First-principles data

- Ca4Rh6InP6 in Im-3m: PBEsol cell volume per atom 16.6 Å³ per atom
- AlLu$_{2}$ in #194: r2SCAN+rVV10 net magnetic moment μ 0.00 μ_B/atom
- Ca$_{2}$Sr$_{2}$SbBr$_{5}$ in #71: an independent-particle absorption spectrum (r2SCAN+rVV10, shifted to HSE06's gap) Δn at 589 nm 0.439, refractive index at 589 nm 2.33, theoretical offset of the absorption edge above E$_{g}$ 0.02 eV
- Cs2AgBiCl6 double perovskite in Fm-3m: an optimally tuned hybrid (PBE-based, with a spin-orbit correction) theoretical direct–fundamental bandgap difference (optimally tuned hybrid functional) 0.48 eV
- Cr$_{2}$TbLiO$_{8}$ in #118: r2SCAN (remark: 4f levels left out) theoretical electronic band gap 2.73 eV
- Cd$_{5}$HgMg$_{2}$Li$_{2}$ in #38: r2SCAN α$_{sol}$ (flat surface) 22 %, −Re(ε)/Im(ε) at a wavelength of 300 nm 2.61, reflectivity R(λ = 300 nm) 79 %, visible light transmittance of a film 10 nm thick 16 %, 300 nm reflectivity contrast between light polarizations 2 points, E$_{p}$,mid/E$_{p}$,max of the three principal plasma energies 0.96
- CaTe$_{3}$ in #123: PBEsol, harmonic lowest Γ-point optical phonon frequency (PBEsol, negative if imaginary) 39 cm⁻¹, PBEsol wavenumber of the highest mode at q = 0 with no LO-TO correction 169 cm⁻¹, lowest phonon frequency at cell-doubling q-points (PBEsol, negative if imaginary) 17 cm⁻¹, highest phonon frequency calculated with PBEsol 187 cm⁻¹
- Rh3InPb2 in P-6m2, wavelength: 633, thickness: 10: r2SCAN+rVV10 minimum ħω_p over polarizations 2.43 eV, reflectivity R(λ = 633 nm) 63 %, −Re(ε)/Im(ε) at a wavelength of 633 nm 0.09, lightness L* 81, CIE a* 0.00, color coordinate b* 8
- RhAgS$_{2}$ in #11: r2SCAN net magnetic moment μ 0.00 μ_B/atom
- Cu$_{2}$CaSrSb$_{4}$ in #99: r2SCAN+rVV10 cell volume per atom 24.7 Å³ per atom
- InSbO$_{4}$ in #13: r2SCAN theoretical direct band gap 1.96 eV
- BiSbS$_{2}$I$_{2}$ in #31: DD-r2SCANH with spin-orbit coupling theoretical electronic band gap 1.85 eV
- Tm$_4$RhHg$_3$ in Im-3m, no. 229: r2SCAN D$_{calc}$ 12.62 g/cm³, energy relative to the most stable decomposition products 45 meV per atom, DOS at the Fermi level 0.51 per eV per atom
- Ac$_{2}$NaCsO$_{4}$ in #160: GW (G0W0@r2SCAN) theoretical electronic band gap 4.50 eV
- RhThSb in #216: r2SCAN D$_{calc}$ 10.07 g/cm³, cohesive energy E$_{c}$ 5.82 eV per atom
- Pd$_{3}$Mg in #221: a learned potential, quasi-harmonic to first order, on a structure that the potential relaxed and DFT didn't mean linear thermal expansivity at room temperature calculated with a machine-learned force field (MLFF) 12.3 ppm/K, average linear CTE (300–1000 K, MLIP) 12.8 ppm/K, Grüneisen γ (300 K, ML potential) 2.07, thermal pressure coefficient at room temperature from a machine-learning potential 5.43 MPa/K, axial thermal expansivity along a at room temperature using a machine-learned force field 12.3 ppm/K, linear thermal expansion coefficient along the b axis at room temperature from a machine-learned potential 12.3 ppm/K
- tetragonal TiSnO3 in P4mm: r2SCAN+rVV10 D$_{calc}$ 5.52 g/cm³, energy relative to the most stable decomposition products 90 meV per atom, cohesive energy E$_{c}$ 5.91 eV per atom
- TiHfBa$_{2}$O$_{6}$ in #38: r2SCAN static relative permittivity 33.8 [experimental value: BaHf0.5Ti0.5O3 (alloy, amorphous): static permittivity = 18 (film, at 100 kHz, as deposited at 400 C, approximate, capacitance-voltage)]
- cubic perovskite MnKCl$_{3}$: r2SCAN+U+rVV10 theoretical electronic band gap 4.66 eV
- ordered CuTe$_{0.25}$S$_{0.75}$ in #164: r2SCAN+rVV10 D$_{calc}$ 5.37 g/cm³, energy relative to the most stable decomposition products 38 meV per atom, cohesive energy E$_{c}$ 3.73 eV per atom, DOS at the Fermi level 0.52 per eV per atom
- Ba$_{3}$Tl$_{2}$I$_{8}$ in #62: r2SCAN+rVV10 cell volume per atom 42.7 Å³ per atom
- NbPS in #71: PBEsol, at 300 K with vibrations PBEsol volume at room temperature including vibrational effects 15.91 Å³ per atom [experimental value: volume = 16.08 Å³/atom (diffraction)]
- TaKB$_{2}$O$_{6}$ in #33: r2SCAN, of the electrons alone, at long wavelengths Δn 0.037, refr. index 1.775
- SbSCl in #12: r2SCAN+D4 with independent particles and HSE06's gap polarization anisotropy of the absorption onset 0.19 eV
- NbCu$_{3}$Se$_{2}$S$_{2}$ in #35: r2SCAN+rVV10 net magnetic moment μ 0.00 μ_B/atom
- Ga$_{3}$CuNiCo in #10: r2SCAN net magnetic moment μ 0.00 μ_B/atom
- NaSbO2 in C2/c: HSE06 theoretical direct band gap 2.72 eV, D$_{calc}$ 4.47 g/cm³, energy relative to the most stable decomposition products 19 meV per atom
- NbBaKO$_{4}$ in #62: r2SCAN cell volume per atom 18.9 Å³ per atom
- Bi$_{2}$AcLi$_{3}$ in #164: r2SCAN+rVV10 largest principal effective mass of holes 0.76 m0, splitting between the top two valence bands at the VBM 0.09 eV, minimum energy separation to the next conduction band for states near the CBM 1.29 eV, minimum VB1–VB2 splitting over states near the VBM 0.01 eV, average effective mass of the heavier carrier 0.32 m0, e–h directional contrast 9.0
- Zn$_{2}$YSbO$_{6}$ in #146: HSE06 theoretical electronic band gap 4.30 eV
- Cd$_{4}$N$_{2}$Te in #146: r2SCAN with independent particles and r2SCAN's gap, where absorption reaches 1 per μm (remark: by direct transitions alone, 0.21 eV above the indirect gap) threshold energy hν for an absorption coefficient of 1 per micron 0.83 eV
- Ru$_{2}$La$_{2}$I in #194: r2SCAN+rVV10 cell volume per atom 28.6 Å³ per atom